First-principles data

| formula | space group | system | functional | remark | result | lab value |
|---|---|---|---|---|---|---|
| W2TiSi2C5 | R3m | +1% uniaxial strain along [0001] | HSE06 | - | density of states within about 0.2 eV of the Fermi level 0.260 states/eV per atom; energy relative to the unstrained cell 1.280 meV/atom; uniaxial stress, positive in tension 3.703 GPa | - |
| ordered LiCl0.5Br0.5 | No. 115 | - | PBEsol | without LO-TO splitting | top optical phonon 381 cm-1 | - |
| rocksalt CdS | - | +1% uniaxial strain along [110] | r²SCAN | - | volume 20.4 Å³/atom | unstrained CdS (F-43m): volume 24.81 Å³/atom (diffraction) |
| Ga2Al2P3Bi | P3m1 | - | SevenNet-0 (machine-learned potential) | without LO-TO splitting | top optical phonon 392 cm-1 | - |
| ordered Ge0.25Si0.75 | No. 187 | -3% biaxial strain in the (0001) plane | Tersoff (force field) | - | energy relative to the unstrained cell 25.09 meV/atom; mean in-plane stress, positive in tension -6.697 GPa | - |
| SnGe2Te3 | No. 8 | - | r²SCAN | - | theoretical band gap 0.59 eV | - |
| ordered Hf0.75Ti0.25TaGe | No. 107 | - | PET-OMAD-S (machine-learned potential) | - | volume 17.7 Å³/atom | - |
| MgAu2O4 | No. 88 | - | AM05 | - | mean electron mass 4.84 m_e | - |